DFT results

- MnAsTe2 in P-3m1, trigonal, superlattice with 3/3 periodicity: PBEsol+DMFT computed band-gap energy 0.00 eV
- MnV2Mo in Immm: DFT-PBEsol E_form -0.13 eV/atom
- Sr3MgSe4 in P4/mmm, tetragonal: PET-MAD-S 1.6 (machine-learned potential) elastic stiffness c44 25.72 GPa, frequency of the highest optical mode at Γ in the computed cell 228.1 cm-1, Poisson's ratio (Voigt–Reuss–Hill average) 0.226, vL (polycrystal) 4.536 km/s, shear sound speed (polycrystalline) 2.700 km/s, Debye temperature from elastic constants 291.2 K
- LaAuAlGa2 in Imm2, orthorhombic: r2SCAN+SOC (remark: doubtful: it includes the strain energy of another functional's geometry) E_form -0.77 eV/atom
- Nb2Ru3Ge2 in R3m, rhombohedral: DFT-PBEsol volume 15.6 Å³/atom
- In2As2TeSSe4 in P3m1, trigonal, superlattice with 2/2 periodicity: DFT-HSE06 computed band-gap energy 0.41 eV
- Y2Co3RuSi2Ge2 in Pm, monoclinic, superlattice with 2/2 periodicity: DFT-PBEsol volume 15.3 Å³/atom
- Pt2Al in I4/mmm, tetragonal: r2SCAN+SOC volume 14.5 Å³/atom
- AlB2-type MgB2 in P6/mmm: DFT-PBEsol density of states N(E) averaged over approximately EF ± 0.4 eV 0.228 states/eV per atom, GH 124.9 GPa, VRH-averaged elastic modulus E 294.6 GPa, elastic stiffness c11 435.5 GPa, elastic stiffness c12 56.14 GPa, elastic stiffness c13 43.67 GPa [lab value: shear modulus 115.3 GPa (ceramic, resonant ultrasound spectroscopy), Young's modulus 272.5 GPa (ceramic, resonant ultrasound spectroscopy)]
- B2SbP in Pmc21, orthorhombic: DFT-HSE06 volume 14.4 Å³/atom
- Mg2Cd2Hg2S4TeSe in Cm, monoclinic, superlattice with 1/1 periodicity: PET-OMat-S (machine-learned potential) GH 15.22 GPa, VRH-averaged elastic modulus E 41.20 GPa, frequency of the highest optical mode at Γ in the computed cell 332.1 cm-1, Poisson's ratio (Voigt–Reuss–Hill average) 0.353, vL (polycrystal) 3.641 km/s, shear sound speed (polycrystalline) 1.734 km/s
- CaYSeS in P4mm, tetragonal, superlattice with 2/2 periodicity: DFT-HSE06 volume 23.1 Å³/atom
- MnCo2Sn in P4/mmm, tetragonal: PBEsol+DMFT largest local d moment surviving at long times in the paramagnet 3.525 Bohr magnetons, max. instantaneous d moment 3.677 Bohr magnetons
- SrCaMg4In2O2 in P4/mmm, tetragonal, superlattice with 1/1 periodicity: WC density of states N(E) averaged over approximately EF ± 0.4 eV 0.343 states/eV per atom
- CeCuSi in P63/mmc, hexagonal: DFT-PBEsol elastic stiffness c13 73.72 GPa, elastic stiffness c33 107.9 GPa, elastic stiffness c44 59.45 GPa, maximum site-projected spin moment 0.598 Bohr magnetons, Poisson's ratio (Voigt–Reuss–Hill average) 0.269, vL (polycrystal) 4.961 km/s [lab value: ordered moment 1.25 μB (polycrystal, for Ce, 2.5 K, neutron powder diffraction)]
- TaTi in Pmmm, orthorhombic, superlattice with 1/1 periodicity: DFT-r2SCAN density of states N(E) averaged over approximately EF ± 0.4 eV 1.196 states/eV per atom
- Ti2W2C3 in C2/m, monoclinic: DFT-r2SCAN lattice parameter a 10.08 Å, length of lattice vector b 3.042 Å, c-axis lattice parameter 5.254 Å, theoretical density 10.50 g/cm3, mean NN distance 2.100 Å, conventional unit-cell parameter β 101.2 deg
- CoAgPtNiAl4 in Pmmm, orthorhombic, superlattice with 1/1 periodicity: optB88-vdW (remark: doubtful: it includes the strain energy of another functional's geometry) E_form -0.55 eV/atom
- chalcopyrite CuInSe2 in I-42d: DFT-r2SCAN volume 24.6 Å³/atom [lab value: volume 24.24 Å³/atom (diffraction)]
- Hf2Ti3Rh in R-3m, rhombohedral: SevenNet-0 (machine-learned potential) elastic stiffness c44 16.59 GPa, Poisson's ratio (Voigt–Reuss–Hill average) 0.451, vL (polycrystal) 4.033 km/s, shear sound speed (polycrystalline) 1.211 km/s, Debye temperature from elastic constants 156.4 K
- 2H-SiC in P63mc: DFT-r2SCAN compression modulus 228 GPa [lab value: SiC (β (cubic), F-43m): bulk modulus 224 GPa]
- cubic CaSiO3 perovskite in Pm-3m: SOGGA11-X computed band-gap energy 8.12 eV
- Hf2Ti2PdCu in Cmm2, orthorhombic, superlattice with 2/2 periodicity: DFT-PBEsol density of states N(E) averaged over approximately EF ± 0.4 eV 0.678 states/eV per atom
- Mg5Cd5Y2 in Pmmm, orthorhombic, superlattice with 1/1 periodicity: DFT-HSE06 computed band-gap energy 0.00 eV
- Mg2CrMoN4 in P-6m2, hexagonal, superlattice with 1/1 periodicity: DFT-HSE06 computed band-gap energy 0.00 eV
- HfNi4Hg in F-43m: RPA@r2SCAN E_form -0.30 eV/atom
- CdCoNiIn in F-43m: DFT-r2SCAN (remark: not the ground state) density of states N(E) averaged over approximately EF ± 0.4 eV 0.482 states/eV per atom, degree of spin polarisation around EF -22.48 %, maximum site-projected spin moment 1.608 Bohr magnetons
- Hf2Zr2RuRh3 in Amm2, 1 + 1 superlattice: DFT-PBEsol density of states N(E) averaged over approximately EF ± 0.4 eV 0.486 states/eV per atom
- NbTiMoCo in P4mm, tetragonal: RPA@r2SCAN E_form -0.12 eV/atom
- Hf2Zr3Rh in R-3m, rhombohedral: MGGAC computed band-gap energy 0.00 eV
- YbNi2As2 in I4/mmm, tetragonal: DFT-PBEsol E_form -0.76 eV/atom
- MnCrB2 in I-4m2, tetragonal, superlattice with 1/1 periodicity: optB88-vdW net spin moment 0.36 μ_B/atom